PdCoO₂ delafossite, shear strain of +4.5% between the [11̄00] and [0001] directions by HSE06 => computed band gap 0.00 eV; vs lab value: unstrained PdCoO2 (delafossite, R-3m): band gap = 0 eV (metallic, no gap)
InGaSSe (P6₃mc) by r²SCAN+D4 => computed band gap 1.11 eV
Sc₃GaAl₄N₈ (Cm), +1% biaxial strain parallel to (010) by GW (G0W0 from r²SCAN) => computed band gap 4.35 eV
YGeTaO6 (P-31c), on the lattice of YTiTaO6 by HSE06 => computed band gap 5.03 eV
C₁₅H₁₀O₂ (P1̄) by GW (G0W0 from r²SCAN) => computed band gap 3.59 eV
Rb₂LaBiS₄ (P2/m) by HSE06 => computed band gap 2.67 eV
VNi₃Se₄ (P4̄2m), -1% biaxial strain parallel to (001) by HSEsol => computed band gap 0.00 eV
Nb₅Ag₂ (I4/mmm), under biaxial strain of +2.4% in the (110) plane, other dimensions fixed by PBEsol => computed band gap 0.00 eV
InGa₅AsSb₅ (P3m1), +2.4% strain applied along the [0001] axis by HSE06 => computed band gap 0.42 eV
NaBiAg₂Cl₆ (R3), pressurized to 6 GPa by GW (G0W0 from HSE06) => computed band gap 5.04 eV
NiHgF6 (R-3) by TASK => computed band gap 1.69 eV
BeCdZn₂TeSe₃ (Pm) by HSE06 => computed band gap 1.39 eV
CsRbPb2Br6 (P4/mmm), +3.6% shear strain between [110] and [001] by PBEsol => computed band gap 1.39 eV
CaSnO3 (R-3), +0.75% shear strain between [0001] and [1-100] by DD-r²SCANH => computed band gap 6.03 eV; vs lab value: unstrained CaSnO3 (R-3): band gap = 4.4 eV (powder, optical absorption)
reidite (ZrSiO₄), +0.75% biaxial strain parallel to (110) by HSE06 => computed band gap 5.99 eV; vs lab value: unstrained ZrSiO4 (body-centred tetragonal, I41/amd): band gap = 6.5 eV (approximate)
MgZrF₆ (P4/mmm) by PBEsol => computed band gap 0.00 eV
InSiS₃ (P3̄1m), +2% strain applied along the [11̄00] axis by HSE06+D3 => computed band gap 2.22 eV
Y₄Co₃Zn (Pmm2), -0.5% biaxial strain parallel to (010) by PBEsol => computed band gap 0.00 eV
Sc₃RuIr₂Al₃ (P6̄2m), -3.6% strain applied along the [0001] axis by PBEsol => computed band gap 0.00 eV
K₂NaTa₃O₉ (P3̄m1), under biaxial strain of -2.4% in the (0001) plane, other dimensions fixed by PBEsol => computed band gap 2.25 eV
MnAl (P4/mmm), +1.5% strain applied along the [110] axis by PBEsol+SOC => computed band gap 0.00 eV
ferroelectric KDP (KH₂PO₄) by HSE06 => computed band gap 7.33 eV; vs lab value: KH2PO4 (I-42d): band gap = 7.0 eV (298 K)
CoPd₄In₅ (P4/mmm) by BEEF-vdW => computed band gap 0.00 eV
K₃TeF (Pm3̄m) by GW (G0W0 from LDA) => computed band gap 3.90 eV
C₂H₃AgClN (P2₁/m) by HSE06+D3 => computed band gap 4.57 eV
PbTe (P6₃/mmc), +1% strain applied along the [0001] axis by PBEsol0 => computed band gap 1.04 eV; vs lab value: unstrained PbTe (rock salt, Fm-3m): band gap = 0.19 eV (4 K, earlier experiment)
ZrCo4Al5 (P4/mmm) by HSE06 => computed band gap 0.00 eV
Cd₃ZnS₄ (R3̄m) by B1WC => computed band gap 1.03 eV
SnPt₂S₂Se₄ (P3m1), +1.5% strain applied along the [0001] axis by HSE06+D3(BJ) => computed band gap 0.00 eV
Ca2NiN2 (I4/mmm), +1.2% shear strain between [001] and [110] by HSEsol => computed band gap 2.35 eV
FeCo₂Pt₄Ni (P2/m) by N12 => computed band gap 0.00 eV
TaSnSe2 (P63/mmc) by HISS => computed band gap 0.00 eV